Computed values

perovskite TiYO3 (Pnma)
functional: r²SCAN
largest local spin magnetic moment μ_spin: 0.713 Bohr magnetons
lab value: ordered moment = 0.753 μB (for Ti, the component along the 7.6 Å axis, at 2 K, by neutron diffraction, on a powder)

orthorhombic Ag6MoCrS8 (Amm2)
functional: HSE
largest local spin magnetic moment μ_spin: 2.159 Bohr magnetons